Calculated properties

When cubic Ni₆In₂C [Fm3̄m] is calculated with LDA (VWN), the DOS near EF (about ±0.2 eV) is 0.659 states/eV per atom.
When monoclinic HfSn₂Se₆ [C2/m] is calculated with r2SCAN+rVV10, the mean bond length between the Hf site and its 6 nearest neighbours is 2.688 Å.
We ran HSE06 hybrid DFT on tetragonal CaAg₂Ge₂ [I4/mmm] (remark: without LO-TO splitting) and found that its highest Γ-point phonon frequency is 264 cm^-1.
We ran HSE06 hybrid DFT on tetragonal V₄Cr [I4/m] and found that its minimum optical phonon frequency ω_min at the Γ point (imaginary modes negative) is 193.7 cm^-1.
When rock-salt zirconium monophosphide is calculated with r2SCAN meta-GGA, the cell volume per atom is 18.5 Å³/atom. As measured, it has a volume of 18.30 Å³/atom (diffraction).
When cubic Rb₂SiH₆ [Fm3̄m] is calculated with GGA-PBEsol, the max. Γ phonon freq. (computed cell) is 1746 cm^-1, the ν_VRH is 0.262, the polycrystalline longitudinal sound velocity is 3.544 km/s, the isotropic aggregate VS is 2.014 km/s and the θD from elastic constants is 275.3 K.
When NbPd2P2 [P-3m1] is calculated with AM05, the formation enthalpy is -0.60 eV/atom.
We ran MACE-MPA-0 (machine-learned potential) on BaMgAu2Zn2 [P-3m1] and found that its compression modulus is 49 GPa.
We ran Stillinger-Weber (force field) on orthorhombic ordered ZnS₀.₄Se₀.₆ [Imm2] and found that its minimum optical phonon frequency ω_min at the Γ point (imaginary modes negative) is 74.72 cm^-1.
When trigonal GeSn₆C [P3m1] ((0001)-plane biaxial strain: -1.2%) is calculated with GGA-PBEsol, the minimum optical phonon frequency ω_min at the Γ point (imaginary modes negative) is 19.40 cm^-1.
When rhombohedral Sr₂RhZn [R3m] is calculated with MACE-MPA-0 (machine-learned potential), the formation enthalpy is -0.37 eV/atom.
We ran r2SCAN meta-GGA on tetragonal SrMoS₄ [I4₁/a] and found that its density ρ is 3.286 g cm⁻³, its avg. NN distance rNN is 2.342 Å, its unit cell dimension a is 6.351 Å, its lattice parameter c is 15.63 Å and its avg. 1NN shell distance (S site) is 2.192 Å.